Calculated properties

Compound; Space group; Case; Theory; Remark; Result; measured
L12 Ni₃Pd; -; -; WC; -; ΔE_f 0.04 eV per atom; -
PbSiCSn; P3m1; on the lattice of GeSiCSn; PBE; -; density of states within about 0.2 eV of the Fermi energy 0.301 states/eV per atom; -
CoFePt; Imm2, no. 44; -; CHGNet 0.3.0 (machine-learned potential); doubtful: it relaxed to a cell whose proportions differ from the given one's by over 8%; V/N 12.9 Å³ per atom; -
CsCdI2Br; Pmm2; -; PBEsol; -; V/N 37.5 Å³ per atom; -
BiITe; -; nanosheet; BLYP; without LO-TO splitting; highest Γ-point phonon frequency 142 1/cm; -
wurtzite BeTe; -; -; PBEsol; -; ΔE_f -0.34 eV per atom; -
CdSnTe₂; R-3m, no. 166; -; PBEsol; -; V/N 28.9 Å³ per atom; -
HfO₄V; Cmmm, no. 65; [001] axis strained uniaxially by +2.25%; r2SCAN; -; maximum local spin moment 1.021 μ_B; -
AgAuSn₃; C2, no. 5; [100] axis strained uniaxially by +3%; SevenNet-l3i5 (machine-learned potential); -; uniaxial stress (+ tensile, − compressive) 0.586 GPa; -
Ge₈SSe₇; Cm, no. 8; biaxial ε_∥ = +0.8%, (001) plane; rev-vdW-DF2; -; computed minimum direct band gap 0.990 eV; -
Co₃Rh; R-3m, no. 166; -; AM05; -; "density of states within about 0.2 eV of the Fermi energy 1.182 states/eV per atom; average band velocity magnitude at E_F 2.983 10⁵ m/s; spin polarization P close to the Fermi level -54.87 %; maximum local spin moment 1.883 μ_B"; -
Cl₆CsRbS; P4/nmm, no. 129; -; PET-MAD-S 1.6 (machine-learned potential); -; ΔE_f -1.24 eV per atom; -
NiPd; P-6m2; -; PBEsol; -; lowest zone-centre optic mode frequency (negative when imaginary) 123.7 1/cm; -
Cu₂LiNi; P4/mmm, no. 123; -; PET-OMat-S (machine-learned potential); -; bulk modulus B 109 GPa; -
HfS₄Zr; P-3m1, no. 164; [1-100] axis strained uniaxially by -2.4%; PBE+D3(BJ); -; static ε_r 35.0; -
Br₆K₂Se; Fm-3m, no. 225; -; PBEsol; -; "G_Hill 7.33 GPa; polycrystalline Young's modulus (Hill) 18.92 GPa; elastic stiffness coefficient c11 21.87 GPa; elastic stiffness coefficient c12 11.69 GPa; elastic stiffness coefficient c44 9.35 GPa"; C11 = 23.2 GPa (Brillouin scattering / ultrasonics), C12 = 13.5 GPa (Brillouin scattering / ultrasonics), C44 = 9.3 GPa (Brillouin scattering / ultrasonics)
CN₃V₂W₂; Pmm2, no. 25; -; PBEsol; -; maximum distance from W to its first-shell neighbors 2.164 Å; -
3R-MoSe₂; -; biaxial ε_∥ = +1.5%, (0001) plane; r²SCAN+rVV10; -; computed minimum direct band gap 1.403 eV; unstrained MoSe2 (2H, P63/mmc): smallest direct gap = 1.6 eV
FeNiPt₂; P4/mmm, no. 123; -; PBEsol; -; "average band velocity magnitude at E_F 3.405 10⁵ m/s; spin polarization P close to the Fermi level -54.46 %; maximum local spin moment 3.106 μ_B; directionally averaged bare plasma frequency 6.061 eV; ab-plane unscreened plasma frequency 6.194 eV; Drude plasma frequency for light polarized along c 5.787 eV"; -
AsCCsLuSc; P4mm, no. 99; -; PBE; doubtful: it includes the strain energy of another functional's geometry; ΔE_f -0.41 eV per atom; -
kesterite-type Cu₂HgS₄Sn; -; -; PBE; -; "calculated density 5.424 g/cm3; mean NN distance 2.372 Å; a 5.592 Å; c 11.25 Å; shortest Hg–X distance (X any atom) 2.591 Å"; Cu2HgS4Sn (stannite, I-42m): density = 5.646 g/cm³ (300 K, X-ray)
Ga3AlN2P2; Cmm2; -; PBE; -; computed band gap E_g 0.00 eV; -
Ba₂Cu₂LaO₈Ta; P4/mmm, no. 123; -; r2SCAN; -; ΔE_f -2.69 eV per atom; -
Bi₂FeLaO₆; R3, no. 146; -; PET-OMat-S (machine-learned potential); without LO-TO splitting; highest Γ-point phonon frequency 553 1/cm; -
scheelite-type KO₄Ru; -; -; AM05; -; V/N 17.6 Å³ per atom; volume = 17.03 Å³/atom (diffraction)
AsBrZr; -; nanosheet, +4% equibiaxial in-plane strain; PBEsol; -; lowest zone-centre optic mode frequency (negative when imaginary) 85.72 1/cm; -
BaSrTi2O6; P4/mmm; -1.5% uniaxial strain along [001]; PET-OMat-S (machine-learned potential); -; "strain energy per atom 2.250 meV per atom; uniaxial stress (+ tensile, − compressive) -3.849 GPa"; -
GaAl3B2N6; Cm; -; rev-vdW-DF2; -; computed minimum direct band gap 1.989 eV; -
GeHfS₆Si; P2, no. 3; -; PBE; -; ΔE_f -0.54 eV per atom; -
N₃Ti₂Zr; P-3m1, no. 164; -; LDA; -; density of states within about 0.2 eV of the Fermi energy 0.355 states/eV per atom; -
BeCd₂Se₃; P3m1, no. 156; -; PET-OMAD-S (machine-learned potential); -; bulk modulus B 56 GPa; -
perovskite F₃KMg; Pm-3m, no. 221; biaxial ε_∥ = +1%, (001) plane; GW (G0W0@LDA); -; computed minimum direct band gap 11.87 eV; -